crystal & symmetry & case & measured & functional & volume [Å³ per atom] \\
\hline
GdSI & Pmmn & - & - & r²SCAN+rVV10 & 35 \\
Th$_{2}$GeO$_{2}$S & P4/nmm & - & - & r2SCAN & 19 \\
niobium(IV) telluride (NbTe$_{2}$) & P6$_{3}$/mmc & - & NbTe2 (C2/m): volume = 26.20 Å³/atom (diffraction) & r²SCAN+rVV10 & 28 \\
Al$_{2}$HfGe & I4/mmm & - & - & PBEsol & 17 \\
La$_{5}$NSe$_{4}$ & P$\bar{1}$ & spin polarization neglected & - & r2SCAN & 26 \\
Pb$_{4}$Pt$_{3}$Pd & P$\bar{3}$m1 & - & - & r2SCAN & 22 \\
GeAs & C2/m & - & - & r2SCAN & 26 \\
NbZrYO$_{6}$ & Pban & - & - & r2SCAN & 12 \\
HfTiNb2C4 & I-4m2 & - & - & r2SCAN & 11 \\
CsB$_{2}$C$_{4}$N & Amm2 & - & - & r²SCAN+rVV10 & 15 \\
VMoO5 & Pnma & - & VMoO5 (P4/n): volume = 13.30 Å³/atom (diffraction) & r2SCAN & 13 \\
Nb$_{8}$MgC$_{6}$As$_{4}$ & P2/m & - & - & r2SCAN & 14 \\
Ba$_{2}$SiH$_{4}$ & Imm2 & - & - & r²SCAN+rVV10 & 19 \\
AgLiF$_{4}$ & Cmc2$_{1}$ & - & - & r²SCAN+rVV10 & 12 \\
GaPd$_{4}$Ni$_{2}$Si$_{5}$ & P2$_{1}$ & - & - & r2SCAN & 14 \\
AuBaSb & P6$_{3}$/mmc & - & volume = 30.23 Å³/atom (diffraction) & r²SCAN+rVV10 & 31 \\
BiGe$_{7}$O$_{15}$F & P1 & spin polarization neglected & - & HSE06 & 17 \\
Bi2O3 & R-3 & - & Bi2O3 (P-421c): volume = 16.91 Å³/atom (diffraction) & r2SCAN & 19 \\
Cu$_{3}$Th$_{3}$Sb$_{4}$ & I$\bar{4}$3d & - & - & r2SCAN & 23 \\
Ru$_{8}$Ta$_{10}$Ba & P4/mmm & - & - & r2SCAN & 19 \\
HfK$_{2}$O$_{3}$ & Cmcm & - & - & r2SCAN & 18 \\
β-germanium(II) telluride & - & - & volume = 27.27 Å³/atom (diffraction) & rev-vdW-DF2 & 27 \\
Mn$_{2}$Te$_{3}$O$_{9}$ & P2$_{1}$2$_{1}$2$_{1}$ & - & - & r2SCAN & 13 \\
InTm$_{2}$Si$_{2}$ & P4/mbm & - & - & r2SCAN & 21 \\
Sc$_{3}$As & Pnma & - & - & r2SCAN & 22 \\
TiW4N6 & C2221 & - & - & r2SCAN & 11 \\
FeMoP & P$\bar{6}$2m & - & - & r2SCAN & 12 \\
La$_{2}$OTe$_{2}$ & P2$_{1}$/c & - & - & r2SCAN & 29 \\
RbTaO3 & R3m & - & RbTaO3 (C2/m): volume = 16.53 Å³/atom (diffraction) & HSE06 & 13 \\
SiS2 & Ibam & - & SiS2 (I-42d): volume = 21.34 Å³/atom (diffraction) & HSE06 & 32 \\
AgAl27Sn14Te14 & P1 & - & - & HSEsol & 29 \\
Zr$_{2}$Sc$_{4}$YCsN$_{8}$ & R$\bar{3}$m & - & - & r2SCAN & 13 \\